Within AM05, Al2Se3 [Imm2] is found to have an atomic volume of 25.5 A^3/atom. As measured, Al2Se3 (Cc) has a volume of 24.63 Å³/atom (diffraction). Within DFT-PBEsol, HfO [P-62m] (-3% uniaxial strain along [11-20]) is found to have an atomic volume of 12.1 A^3/atom. Within SevenNet-l3i5 (machine-learned potential), ReUB4 [Cmmm, #65] is found to have an atomic volume of 10.3 A^3/atom. Within DFT (r2SCAN), Rb2PdHg2Cl8 [C2/m] is found to have an atomic volume of 28.2 A^3/atom. In experiments on it, the volume is 27.85 Å³/atom (diffraction). Within DFT-PBEsol, Cu3AgMo2Nb2 [P4mm, #99] (+0.8% biaxial strain in the (001) plane) is found to have an atomic volume of 15.0 A^3/atom. Within PET-OMat-S (machine-learned potential), ω-molybdenum is found to have an atomic volume of 16.0 A^3/atom. When Mo (Im-3m) is measured, the volume is 15.58 Å³/atom (diffraction). Within DFT (r2SCAN), AgCuPd6Ca8 [Fmm2, #42] is found to have an atomic volume of 23.8 A^3/atom. Within BEEF-vdW, Fe2NbZr2 [Immm, #71] is found to have an atomic volume of 17.1 A^3/atom.